First-principles data

LuTaO₄ (lutetium tantalate) (I4₁/amd) / PET-OMAD-S (machine-learned potential) / volume 14.2 Å³ per atom; vs experiment: LuTaO4 (P2/c): volume = 11.92 Å³/atom (diffraction)
CsTaS₃ (P6₃mc), -1% biaxial strain parallel to (0001) / DFT (r2SCAN) / volume 28.2 Å³ per atom
SnSi₂ (P6/mmm) / SCAN (remark: doubtful: it includes the strain energy of another functional's geometry) / formation energy 0.61 eV per atom
PtFe (Pm3̄m), with the lattice vectors of NiFe / DFT (PBEsol) / density of states within about 0.2 eV of the Fermi level 1.326 states/eV per atom / mean Fermi velocity 4.066 10⁵ m/s / spin polarisation near the Fermi level -35.37 % / largest spin moment on one atom 2.096 μB; vs experiment: unstrained PtFe (chemically ordered): ordered moment = 2.8 μB (for Fe, neutron diffraction)